Simulation summary

When SrB2O4 (Pbcn) is measured, the volume is 12.26 Å³/atom (293 K, diffraction). We ran r2SCAN on SrB2O4 in Cccm, No. 66 and found that its average volume per atom is 11 Å³ per atom.

When LaAgIn4Ga2 in P4/mmm, No. 123 is calculated with r2SCAN, the average volume per atom is 24 Å³ per atom.

We ran SCAN+rVV10 on Sb2O2Te in I4/mmm, No. 139 and found that its average volume per atom is 18 Å³ per atom.

We ran PBEsol on Cu2SiS4 in I-42m, No. 121 and found that its average volume per atom is 18 Å³ per atom.